Computed values

Task: estimate the DFT (LDA) result for Ge2In2O5 (P-3m1) (remark: doubtful: it includes the strain energy of another functional's geometry).
Answer: ΔE_f -1.38 eV atom⁻¹

Task: estimate the HSE06@PBE result for a sheet of GaSe (-1.2% biaxial strain in its plane).
Answer: ionization energy 6.36 eV

Task: estimate the DFT-PBE result for Heusler VCo2Sn.
Answer: density ρ 8.751 g/cc, avg. NN distance r_NN 2.607 Å, cell length a 6.020 Å and average Sn-site bond length (8 nearest neighbors) 2.607 Å
Experiment gives it a = 5.994 Å (diffraction).

Q: What does DFT-PBEsol give for wolframite-type magnesium tungstate ((100)-plane biaxial strain: -0.8%)?
A: The CBM effective mass is 2.22 mₑ.